formula; symmetry; case; lab value; functional; calculated bandgap [eV]
ordered Mg0.25Cd0.5Zn0.25O; P3m1, no. 156; -; -; HSE06@PBE; 1.77
indium monosulfide (InS); R3m, no. 160; at the lattice parameters of InSe; unstrained InS (β, orthorhombic, Pnnm): band gap 2.07 eV (indirect); HSE06@PBE; 1.15
ordered AlP0.4As0.4Sb0.2; Imm2, no. 44; -; -; r2SCAN; 1.22
La3LuO6; Pm, no. 6; [001], [010] shear strain component = +5.4%; -; HSE06@PBE; 5.61
rock salt sodium bromide; Fm-3m, no. 225; pressure: 1.5 GPa; NaBr (rock-salt, Fm-3m) at ambient pressure: band gap 7.5 eV (approximate); GW (G0W0@LDA); 6.73
Sc5C3N; P63mc, no. 186; pressure: 6 GPa; -; HSEsol; 0.23
strontium hafnate (SrHfO3); Imma, no. 74; biaxially strained by +1.5% in the (001) plane; unstrained SrHfO3 (cubic perovskite, Pm-3m): band gap 6.1 eV; HSE06@PBE; 5.71
Al2SeS; P3m1; on the lattice of Ga2SeS; -; HSE06@PBE; 1.83
Mg3Cd5S7Se; P3m1; -; -; HSE06@PBE; 2.08
dicopper oxide (Cu2O); Pn-3m, no. 224; biaxially strained by +1.2% in the (001) plane; unstrained Cu2O (cuprite, Pn-3m): band gap 2.17 eV; PBEsol+D3(BJ); 0.50
calcium selenate (CaSeO4); F-43m, no. 216; -; -; PBEsol; 2.69
lithium antimonide (Li3Sb); Fm-3m, no. 225; -; band gap 1.25 eV (β); PBEsol; 0.70